Calculated properties

At the r2SCAN level, orthorhombic P2O3 (diphosphorus trioxide) (space group Cmc21) shows an E_f of -1.62 eV atom⁻¹. When P4O6 (P21/m) is measured, the formation enthalpy is -1640 kJ/mol, or -1.7 eV/atom (298 K, relative to white phosphorus).
According to PBEsol, tetragonal PdRu8 (space group I4/mmm) has a density of states N(E) averaged over approximately E_F ± 0.2 eV of 1.053 states/eV per atom, a polycrystalline shear modulus in the Voigt-Reuss-Hill approximation of 192.0 GPa, a Young's modulus (Voigt–Reuss–Hill average) of 479.9 GPa, a stiffness matrix element C11 of 593.2 GPa, a stiffness matrix element C12 of 133.5 GPa and a stiffness matrix element C13 of 230.5 GPa.
According to GLLB-SC, monoclinic FePS (space group P21/c) has a computed VBM–CBM gap of 0.93 eV. Measurements on it find a band gap of 0.25 eV (arsenopyrite type, ceramic, thermal gap, from resistivity above 500 K, resistivity vs temperature).
At the PBEsol+SOC level, PrPd2In (space group Fm-3m) (on the lattice of PrAg2In) shows a computed VBM–CBM gap of 0.00 eV.
At the r2SCAN+D4 level, β-acetonitrile (methyl cyanide) (space group Cmc21) (P = 3 GPa) shows a cell volume per atom of 8.2 Å³/atom. Experiment gives C2H3N (Cmc21) at ambient pressure a volume of 10.74 Å³/atom (206 K, diffraction).
According to OFR2, orthorhombic BaPdF5 (space group Immm) (+1% equibiaxial strain in (001)) has a density of states N(E) averaged over approximately E_F ± 0.2 eV of 0.090 states/eV per atom.
According to r2SCAN, La4TiPS2 (space group P2/m) has a density ρ of 5.184 g cm⁻³, an average nearest-neighbor distance of 2.981 Å, an a-axis length of 7.331 Å, a cell length b of 4.155 Å, a c lattice constant of 7.687 Å and a lattice angle β of the conventional cell of 107.1 degrees.
At the GW (G₀W₀@r2SCAN) level, CsLiTeBr4Cl2 (space group C2) (at 2 GPa) shows a computed minimum direct band gap of 4.361 eV.
According to SevenNet-l3i5 (machine-learned potential), TiNi7 (space group P-6m2) has a cell volume per atom of 11.2 Å³/atom.
According to vdW-DF-cx, tetragonal Pt4NiCu5 (space group P4/mmm) (+2% equibiaxial strain in (001)) (remark: doubtful) has a density of states N(E) averaged over approximately E_F ± 0.2 eV of 1.094 states/eV per atom, a spin polarization ratio near the Fermi energy of -17.83 % and a maximum local spin moment of 0.239 μB.
At the PBEsol level, orthorhombic AgGaTe2 (silver gallium ditelluride) (space group Amm2) shows a cell volume per atom of 30.3 Å³/atom. Experimentally, AgGaTe2 (I-42d) has a volume of 29.51 Å³/atom (diffraction).
According to r2SCAN, orthorhombic BiAsTe (space group Pnma) has a computed minimum direct band gap of 0.459 eV.
At the r2SCAN+rVV10 level, trigonal WMo2Se4Te2 (space group P3m1) shows a cell volume per atom of 23.0 Å³/atom.
According to MACE-MPA-0 (machine-learned potential), CoPt2Ni3GeSi5 (space group Pmm2) has a bulk modulus of 176 GPa.
At the HSE12 level, trigonal Nb2WMoCo8 (space group P3m1) (remark: doubtful: a missing or small moment may come from starting with too little spin, or none) shows a density of states N(E) averaged over approximately E_F ± 0.4 eV of 0.629 states/eV per atom.
At the r2SCAN level, orthorhombic Ca2MgCu2 (space group Immm) shows a bulk modulus of 42 GPa.